Calculated properties

r²SCAN gives C_{N} (site 1 of 3) in Zr₆N₅ (space group #12) (1 in 15) a lattice constant a of 5.641 Å, a lattice constant b of 9.759 Å, a lattice constant c of 5.636 Å, a mean distance from the doped site to its 6 nearest neighbours of 2.287 Å and a change in volume per atom of 0.543 %. HSE predicts that Ga₂AlLi₃O₆ (space group #8) has a lattice constant a of 5.321 Å, a lattice constant b of 9.216 Å and a lattice constant c of 5.466 Å. When GaLa (Cmcm) is measured, a = 4.493 Å (on the paper's own axes). r²SCAN gives CrB-type GaLa (space group #63) a lattice constant a of 4.599 Å, a lattice constant b of 11.48 Å, a lattice constant c of 4.250 Å, a density of 6.174 g/cm³, a mean distance to the nearest neighbour of 2.931 Å and a shortest distance between two atoms of 2.626 Å. r²SCAN predicts that Cu_{Ni} in Sn₂NiLa₆ (space group #225) (1 in 4) has a lattice constant a of 10.39 Å, a mean distance from the doped site to its 6 nearest neighbours of 2.727 Å and a change in volume per atom of 0.299 %. r²SCAN gives Zr_{Ta} (site 2 of 2) in GaTa₄GeC₂ (space group #187) (1 in 16) a lattice constant a of 3.188 Å, a lattice constant c of 12.99 Å, a mean distance from the doped site to its 3 nearest neighbours of 2.276 Å and a change in volume per atom of 0.963 %. r²SCAN predicts that Sb_{Al} in chalcopyrite copper aluminum disulfide (1 in 8) has a lattice constant a of 5.333 Å, a lattice constant c of 10.66 Å, a mean distance from the doped site to its 4 nearest neighbours of 2.611 Å and a change in volume per atom of 3.215 %. r²SCAN predicts that Fe_{Ni} in wolframite-type nickel molybdate (1 in 4) (remark: not the ground state) has a lattice constant a of 4.586 Å, a lattice constant b of 5.662 Å, a lattice constant c of 4.878 Å, a mean distance from the doped site to its 6 nearest neighbours of 2.045 Å and a change in volume per atom of 0.671 %. HSE gives In_{Ge} in Ga₂Ge₂O₇ (space group #14) (1 in 8) a lattice constant a of 5.037 Å, a lattice constant b of 9.878 Å, a lattice constant c of 5.592 Å, a mean distance from the doped site to its 4 nearest neighbours of 2.032 Å and a change in volume per atom of 2.136 %. Experimentally, V2Zn3Pb3TeO14 (P321) has a = 8.608, c = 5.186 Å (trigonal, X-ray diffraction). r²SCAN gives dugganite-type V₂Zn₃Pb₃TeO₁₄ a lattice constant a of 8.636 Å and a lattice constant c of 5.190 Å. GGA-PBEsol predicts that Ge substituting for Sn (site 2 of 2) in Mn2CoSn3 (space group Cmmm) (1 in 18) has a lattice constant a of 5.275 Å, a lattice constant b of 9.038 Å, a lattice constant c of 4.349 Å, a mean distance from the doped site to its 6 nearest neighbours of 2.576 Å and a change in volume per atom of -1.104 %. r²SCAN predicts that I_{Se} (6-fold site) in Sc₆YSe₈ (space group #139) (1 in 16) has a lattice constant a of 7.803 Å, a lattice constant c of 11.05 Å, a mean distance from the doped site to its 6 nearest neighbours of 3.005 Å and a change in volume per atom of 2.820 %. As measured, CdSe2 (Pa-3) has a = 6.615 Å. GGA-PBEsol gives pyrite-type CdSe₂ (space group #205) a lattice constant a of 6.612 Å, a density of 6.211 g/cm³, a mean distance to the nearest neighbour of 2.518 Å and a mean distance from Cd to its 6 nearest neighbours of 2.794 Å. r²SCAN gives Fe_{Cu} in Cu₄ScLa (space group #65) (1 in 16) a lattice constant a of 4.250 Å, a lattice constant b of 7.375 Å, a lattice constant c of 6.914 Å, a mean distance from the doped site to its 7 nearest neighbours of 2.649 Å and a change in volume per atom of 0.423 %. r²SCAN gives La_{Ca} in CaBa₇ (space group #225) (1 in 4) a lattice constant a of 12.61 Å, a mean distance from the doped site to its 12 nearest neighbours of 4.417 Å and a change in volume per atom of -1.262 %. r²SCAN predicts that Pd substituting for Ni in Nb2PtNi (space group P4/mmm) (1 in 8) has a lattice constant a of 3.897 Å, a lattice constant c of 4.026 Å, a mean distance from the doped site to its 12 nearest neighbours of 2.817 Å and a change in volume per atom of 0.824 %. r2SCAN+D3(BJ) predicts that P substituting for S (next to 2 Pd and 1 Pt) in PtPdS4 (space group C2/m) (1 in 24) has a lattice constant a of 10.95 Å, a lattice constant b of 3.529 Å, a lattice constant c of 6.106 Å, a mean distance from the doped site to its 3 nearest neighbours of 2.349 Å and a change in volume per atom of -1.140 %.